First-principles data

formula, symmetry, case, method, remark, top optical phonon [cm-1], lab value
Al3As2P, P3m1, -, DFT (PBE), without LO-TO splitting, 418, -
platinum monosulfide, "P4_2/mmc, #131", +5.4% shear strain between [110] and [001], r2SCAN meta-GGA, without LO-TO splitting, 470, -
PbAgOF, "P4/nmm, #129", -, SevenNet-l3i5 (machine-learned potential), without LO-TO splitting, 306, -
tetragonal STO, "I4/mcm, #140", -3% biaxial strain in the (001) plane, DFT (PBE), without LO-TO splitting, 828, "unstrained SrTiO3 (cubic perovskite, Pm-3m): highest zone-centre phonon 544 cm⁻¹ (single crystal, 300 K, infrared ellipsometry)"
W4Ag, "I4/mmm, #139", -, PET-OMat-S (machine-learned potential), without LO-TO splitting, 205, -
lanthanum lutetium oxide, "P3m1, #156", +1% uniaxial strain along [0001], DFT (PBEsol), without LO-TO splitting, 512, -
ordered WS0.5Se1.5, "P3m1, #156", -0.5% uniaxial strain along [1-100], PBE+D3(BJ), without LO-TO splitting, 413, -
CuAu-ordered In0.5Ga0.5Sb, -, -, r2SCAN meta-GGA, without LO-TO splitting, 200, -
Bi2SSeTe, -, "two-dimensional (2D) nanosheet, +1.5% biaxial strain in its plane", PBE+D3, without LO-TO splitting, 214, -
L10 NiFe, -, -0.5% biaxial strain in the (001) plane, DFT (PBE), without LO-TO splitting, 290, -
rock-salt hafnium monocarbide, "Fm-3m, #225", -, DFT (PBE), without LO-TO splitting, 428, -
niobium disulphide, -, two-dimensional (2D) nanosheet, DFT (PBEsol), without LO-TO splitting, 389, -
Na3TaNb2O9, "Amm2, #38", -, MACE-MPA-0 (machine-learned potential), without LO-TO splitting, 880, -
Ga4TeSeS2, "P3m1, #156", -, PET-MAD-S 1.6+D3(BJ) (machine-learned potential), without LO-TO splitting, 336, -
Ni2NCl, P3m1, -, PET-OMat-S (machine-learned potential), without LO-TO splitting, 695, -
Li2MgZrO4, I-4m2, +1.6% uniaxial strain along [001], DFT (PBEsol), without LO-TO splitting, 537, -
La2Sc2PbSi, I4mm, -, PET-OMAD-S (machine-learned potential), without LO-TO splitting, 244, -
AlTaC2, P63mc, -, PET-OMat-S (machine-learned potential), without LO-TO splitting, 803, -
ordered SnS0.5Te0.5, "P4/mmm, #123", at 2 GPa, DFT (PBEsol), without LO-TO splitting, 128, -
BaCa2PbO, "P4/mmm, #123", -, MACE-MPA-0 (machine-learned potential), without LO-TO splitting, 230, -
nickel monoaluminide, "R-3m, #166", +0.8% biaxial strain in the (0001) plane, DFT-LDA, without LO-TO splitting, 368, -
InAlAsBi, "R3m, #160", -, SevenNet-l3i5 (machine-learned potential), without LO-TO splitting, 286, -
RhAgCuIn, Pmmm, -, vdW-DF-cx, without LO-TO splitting, 225, -
ordered InSe0.5S0.5, "P6_3mc, #186", -, PET-MAD-S 1.6+D3(BJ) (machine-learned potential), without LO-TO splitting, 283, -